Simulation summary

kesterite CZGeS, biaxially strained by +3% in the (110) plane, cell otherwise fixed / HSE06 / average nearest-neighbour interatomic distance: 2.306 angstrom / smallest first-neighbour distance of zinc: 2.383 angstrom / first-shell Zn bond distance (max.): 2.397 angstrom
LuScV2O8 [I-4m2] / r2SCAN / mean atomic volume: 12.2 Å3/atom
Sr2CuO3 [Immm] / optPBE-vdW / mean atomic volume: 15.0 Å3/atom; vs measured: volume 14.54 Å³/atom (diffraction)
Al6AsSb5 [Pmm2] / rev-vdW-DF2 / computed bandgap energy: 0.84 eV
YZnCuSi2 [I-4m2] / PBEsol / in-plane ρ_0 × λ (⊥ c): 20.30 10⁻¹⁶ Ω m² / ρλ along the c-axis: 15.85 10⁻¹⁶ Ω m² / Poisson's ratio from the Hill-averaged bulk and shear moduli: 0.293 / polycrystalline longitudinal sound velocity: 5.684 km s⁻¹ / v_t (polycrystal): 3.074 km s⁻¹ / Debye temperature from elastic wave velocities: 406.2 K
AuGaTe2 [I-42d], uniaxial strain ∥ [110]: +3.6% / r2SCAN (remark: without LO-TO splitting) / highest phonon wavenumber at q = 0 (without LO–TO splitting): 195 cm^-1
Sc2SeS [R-3m] / PBEsol / frequency of the lowest Γ-point optical mode (negative values denote imaginary frequencies): 171.0 cm^-1
ordered Zr0.75Ti0.25Se0.5Te1.5 [P2/m], under biaxial strain of -1% in the (001) plane / r2SCAN+D3(BJ) / frequency of the lowest Γ-point optical mode (negative values denote imaginary frequencies): 41.84 cm^-1
Cs2H2FBr3 [Fmm2], at the lattice parameters of Cs2H2FCl3 / G0W0+BSE / E_B of the lowest-lying direct exciton: 0.709 eV / lowest optically allowed excitonic transition energy: 5.975 eV / refractive index n at 589 nm with electron-hole interaction: 1.721
Ti2PdAg [P4/mmm] / MACE-MPA-0 (machine-learned potential) / formation energy: -0.22 eV/atom
La2PtPdP2 [P-6m2], +2% biaxial strain in the (0001) plane / SOGGA / near-Fermi-level density of states (DOS, window half-width ≈ 0.2 eV): 0.318 states/eV per atom / E(ε) − E(0): 12.46 meV/atom / mean biaxial stress (tension positive): 4.839 GPa
La6Te4SO [C2/m] / HSE06 / near-Fermi-level density of states (DOS, window half-width ≈ 0.4 eV): 0.447 states/eV per atom / ΔH_mix relative to La3Te2S (P-3m1) and La3Te2O (P-3m1): 13.96 meV/atom
Ag2Zn3 [R-3m] / LDA / near-Fermi-level density of states (DOS, window half-width ≈ 0.2 eV): 0.214 states/eV per atom
InGa6N5As2 [R3m] / optB86b-vdW (remark: doubtful: it includes the strain energy of another functional's geometry) / formation energy: -0.29 eV/atom
Ba2TiNbO6 [Fm-3m] / PBEsol / bulk resistivity at room temperature: 15.7 μΩ cm
SrTaO3 [P4/mbm] / HSE06 / computed bandgap energy: 0.00 eV
ordered Mg0.5Hg0.5C2N2S2 [I-4] / OFR2 (remark: doubtful: it relaxed to a cell whose proportions differ from the given one's by over 8%) / electron effective mass m*: 1.72 m_0
SrNiSiN [P4/nmm], at the lattice parameters of SrNiGeN / PBEsol+DMFT / largest local d moment surviving at long times in the paramagnet: 0.019 μB / maximum short-time (τ = 0) d-shell moment: 0.700 μB / quasiparticle mass enhancement 1/Z: 1.015
Pd3In [Pm-3m] / WC / near-Fermi-level density of states (DOS, window half-width ≈ 0.2 eV): 0.807 states/eV per atom / mean Fermi velocity ⟨v_F⟩: 3.523 10⁵ m/s
SrAgIn [C2/m] / PBEsol / bulk resistivity at room temperature: 34.9 μΩ cm
Sr2NiP [Amm2] / PBEsol / Poisson's ratio from the Hill-averaged bulk and shear moduli: 0.276 / polycrystalline longitudinal sound velocity: 3.997 km s⁻¹ / v_t (polycrystal): 2.225 km s⁻¹ / Debye temperature from elastic wave velocities: 254.2 K
CaRh2GaSi [I4mm], 10 GPa / PBEsol (remark: without LO-TO splitting) / highest phonon wavenumber at q = 0 (without LO–TO splitting): 413 cm^-1
AuSbS2 [Pnma] / LDA / computed bandgap energy: 0.68 eV
ordered Ga0.25Al0.75As0.25Sb0.75 [R3m], uniaxial strain ∥ [1-100]: -3% / PET-OMat-S+D3(BJ) (machine-learned potential) / frequency of the lowest Γ-point optical mode (negative values denote imaginary frequencies): 35.93 cm^-1
ordered Sn0.25Ge0.125Si0.625 [P3m1], under biaxial strain of -1.6% in the (0001) plane / r2SCAN / near-Fermi-level density of states (DOS, window half-width ≈ 0.2 eV): 0.075 states/eV per atom / E(ε) − E(0): 6.851 meV/atom / mean biaxial stress (tension positive): -2.936 GPa
GaAl2P2Sb [Imm2] / mBEEF / formation energy: -0.48 eV/atom
ordered In0.75Al0.25As [Amm2] / HSE06 / mean atomic volume: 27.0 Å3/atom
Mo4Pt [R-3m] / PBEsol / near-Fermi-level density of states (DOS, window half-width ≈ 0.2 eV): 0.812 states/eV per atom / G_Hill: 101.7 GPa / aggregate Young's modulus Y (VRH): 271.7 GPa / elastic stiffness c11: 426.5 GPa / elastic stiffness c12: 244.9 GPa / elastic stiffness c13: 161.5 GPa
Ba2ZnIn3 [Cm], at the lattice parameters of Ba2MgIn3 / MS-PBEl / near-Fermi-level density of states (DOS, window half-width ≈ 0.2 eV): 0.495 states/eV per atom
BaNbO3 [Cmmm], at the lattice parameters of SrNbO3 / PBEsol / computed bandgap energy: 0.00 eV
La2Ir2Ni [Immm], +4.5% biaxial strain in the (001) plane, other dimensions held / HSE06 (remark: without LO-TO splitting) / highest phonon wavenumber at q = 0 (without LO–TO splitting): 187 cm^-1
CdIn2GeSb4 [I-42m] / r2SCAN / G_Hill: 22.50 GPa / aggregate Young's modulus Y (VRH): 57.82 GPa / elastic stiffness c11: 65.76 GPa / elastic stiffness c12: 34.03 GPa / elastic stiffness c13: 35.11 GPa / elastic stiffness c33: 63.15 GPa